Simulation summary

At the PBEsol level, trigonal Mo$_2$WO$_9$ [P-3m1, trigonal] shows a lattice constant a of 5.369 angstrom, a cell length c of 6.574 angstrom, a ρ of 5.259 g/cc and an average nearest-neighbour interatomic distance of 1.896 angstrom.

According to r²SCAN, orthorhombic TaSi$_4$CGe$_4$ [Imm2, orthorhombic] has a ρ of 5.119 g/cc, an average nearest-neighbour interatomic distance of 2.262 angstrom, a lattice constant a of 3.687 angstrom, a lattice parameter b of 3.841 angstrom, a cell length c of 27.29 angstrom and a Ta-site bond length averaged over the 2 nearest neighbours of 2.080 angstrom.

According to SevenNet-0 (machine-learned potential), tetragonal RbScCuN$_2$ [P-4m2, tetragonal] (remark: without LO-TO splitting) has a highest optical phonon frequency at Γ of 476 cm-1.

According to r²SCAN, tetragonal KNaAl$_2$Te$_4$ [I422, tetragonal] (+3% [001] uniaxial strain) has a strain energy of 5.852 meV atom⁻¹ and a σ (uniaxial, tension positive) of 2.006 GPa.

At the PBEsol level, tetragonal SrPbTi$_2$O$_6$ [P4/mmm, tetragonal] ((001) biaxial strain, ε$_∥$ = +2.25%, ε$_⊥$ = 0) (remark: doubtful) shows a hole eff. mass (directional harmonic avg.) of 1.642 m₀.

At the PET-OMat-S (machine-learned potential) level, rock-salt HfC [Fm-3m] (-3% biaxial strain in the (001) plane) (remark: without LO-TO splitting) shows a highest optical phonon frequency at Γ of 473 cm-1.

At the PBE level, Pb2SbVO6 [Amm2] (+1.5% biaxial strain in the (100) plane) shows a mean atomic volume of 19.9 Å³ per atom.

According to PET-MAD-S 1.6 (machine-learned potential), HfVRe [Imma] (remark: without LO-TO splitting) has a highest optical phonon frequency at Γ of 299 cm-1.

According to PBEsol, rocksalt hafnium(III) nitride [Fm-3m, cubic] has a mean atomic volume of 11.4 Å³ per atom. In the lab, HfN (Fm-3m) shows a volume of 11.53 Å³/atom (diffraction).

At the PBE level, trigonal InAl$_5$As$_6$ [P31m, trigonal] shows an E$_f$ of -0.44 eV/atom.

At the PBEsol+D3 level, zinc-blende AlAs [F-43m] (+0.75% biaxial strain in the (001) plane) shows a computed band-gap energy of 1.23 eV. In experiments on unstrained AlAs (F-43m), the band gap is 2.15 eV (300 K).

According to PET-OMat-S (machine-learned potential), KNaCr2F8 [Immm] has a polycrystalline shear modulus in the Voigt-Reuss-Hill approximation of 18.86 GPa and a Young's modulus (Voigt–Reuss–Hill average) of 48.80 GPa.

At the PBEsol level, BaZnC2O6 [R-3m] shows an elastic constant C$_{13}$ of 48.96 GPa, an elastic constant C$_{33}$ of 92.24 GPa, an elastic constant C$_{44}$ of 12.33 GPa, a ν$_H$ of 0.354, a polycrystalline P-wave velocity of 5.243 km s⁻¹ and a v$_t$ (polycrystal) of 2.495 km s⁻¹.

According to PET-OMat-S (machine-learned potential), PtNi3Sn4 [R3m] has an E$_f$ of -0.16 eV/atom.

According to PBEsol, rhombohedral LaBiFe$_2$O$_6$ [R32, rhombohedral] (collinear AFM, moments changing sign from one (0001) plane to the next) has a total magnetic moment per atom of 0.00 μ_B/atom.

According to LDA (VWN), tetragonal AgY$_2$Ge$_2$ [P4/mbm, tetragonal] has an electronic DOS in a window of about ±0.2 eV centered on the Fermi energy of 0.512 states/eV per atom.

According to LAK, cubic trichromium silicide [Pm-3n, cubic] has a mean atomic volume of 11.5 Å³ per atom. In experiments on it, the volume is 11.81 Å³/atom (diffraction).

According to PBE, cubic dirubidium molybdate [Fd-3m, cubic] (remark: without LO-TO splitting) has a highest optical phonon frequency at Γ of 864 cm-1.

According to PBE, tetragonal Ba$_2$ZrSnO$_6$ [P4/mmm, tetragonal] has an E$_f$ of -2.75 eV/atom.

At the PBEsol level, TaNb3O8 [Cmmm] (+1.8% shear strain between [010] and [100]) (remark: doubtful: this method may have relaxed the cell to another structure than the given one) shows an electronic DOS in a window of about ±0.4 eV centered on the Fermi energy of 0.461 states/eV per atom.

At the PBE level, orthorhombic GaAlNP [Pmm2, orthorhombic] (+2% equibiaxial strain in (001)) shows a strain energy of 5.938 meV atom⁻¹ and an average in-plane stress (tensile positive) of 3.171 GPa.

At the PW91 level, trigonal TiMoN$_2$ [P-3m1, trigonal] (P-3m1-type order, 62% pairs of dissimilar atoms) shows an electronic DOS in a window of about ±0.4 eV centered on the Fermi energy of 0.383 states/eV per atom.

At the HSE06@PBE level, hexagonal molybdenum dinitride [P6$_3$/mmc, hexagonal] shows a computed smallest valence-to-conduction band gap at the same k-point of 1.828 eV.

At the LDA+U level, hexagonal Mg$_2$Pd$_3$O$_8$ [P6$_3$mc, hexagonal] shows an average electron effective mass of 1.37 m₀.